Simulation summary

TiVSe2Te2, sheet, -2% biaxial strain in its plane
functional: PBEsol
density of states within about 0.2 eV of the Fermi level: 0.612 states/eV per atom
spin polarisation near the Fermi level: 29.69 %
largest spin moment on one atom: 1.035 μB
energy relative to the unstrained cell: 6.788 meV/atom
mean in-plane stress, positive in tension: -1.549 N/m

trigonal ordered W0.125Mo0.875N in P3m1, (0001) plane strained biaxially by -3%
functional: PET-OMAD-S (machine-learned potential)
volume: 9.5 Å³/atom

InBi in F-43m
functional: SevenNet-0 (machine-learned potential)
shear modulus (Hill average): 10.34 GPa
Young's modulus (Hill average): 28.06 GPa

tetragonal LaOI (lanthanum oxyiodide) in P4/nmm
functional: PBE
mean electron effective mass: 0.82 m_e

cubic CsSnBr3 in Pm-3m, -0.5% biaxial strain in the (110) plane
functional: r2SCAN
density: 4.115 g/cm³
mean distance to the nearest neighbour: 3.153 Å
shortest distance from Cs to its first shell of neighbours: 4.110 Å
longest distance from Cs to its first shell of neighbours: 4.150 Å
strain normal to the (110) plane: 0.458 %

cubic indium germanate, under biaxial strain of +1% in the (110) plane, other dimensions fixed
functional: PBE
remark: doubtful
hole mass (harmonic mean over directions): 1.874 m_e

1T-titanium diselenide in P-3m1, (0001) plane strained biaxially by +0.5%
functional: vdW-DF-cx
lowest optical phonon at the zone centre (negative if imaginary): 134.9 cm⁻¹

trigonal ordered Al0.5Ga0.5N in P3m1
functional: PBEsol
computed smallest direct gap: 2.843 eV

monoclinic Os1 Ru3 Sb8 in C2/m
functional: PBEsol
bulk modulus: 134 GPa

ZnO (zinc oxide), uniaxial ε_[11-20] = +1.5%, ε_⊥ = 0
functional: HSE06@PBE
computed smallest direct gap: 2.534 eV
measured: unstrained ZnO (wurtzite, P63mc): band gap 3.2 eV

tetragonal Mn3 Pt1 in P-4m2
functional: r2SCAN
volume: 14.7 Å³/atom
measured: Mn3 Pt1 (Pm-3m): volume 14.08 Å³/atom (diffraction)

monoclinic ordered In0.25Ga0.5Al0.25As in Pm, in the unit cell of InGa2AlP4
functional: PBE
mean distance to the nearest neighbour: 2.406 Å
mean distance from the As site to its 4 nearest neighbours: 2.434 Å

trigonal Ga2 N1 P1 in P3m1, under biaxial strain of +3% in the (0001) plane, other dimensions fixed
functional: revPBE
remark: doubtful: it includes the strain energy of another functional's geometry
energy relative to the unstrained cell: 8.546 meV/atom

IrCu in P63/mmc
functional: SevenNet-l3i5 (machine-learned potential)
volume: 13.6 Å³/atom

hexagonal S2 Se2 Ta1 W1 in P-6m2, applied [11-20]–[0001] shear of +3.38%
functional: optB88-vdW
density of states within about 0.2 eV of the Fermi level: 0.436 states/eV per atom
energy relative to the unstrained cell: 0.732 meV/atom
shear stress: 0.314 GPa

GaAlP2 in P3m1, +1% uniaxial strain along [1-100]
functional: GFN1-xTB (tight binding)
volume: 22.0 Å³/atom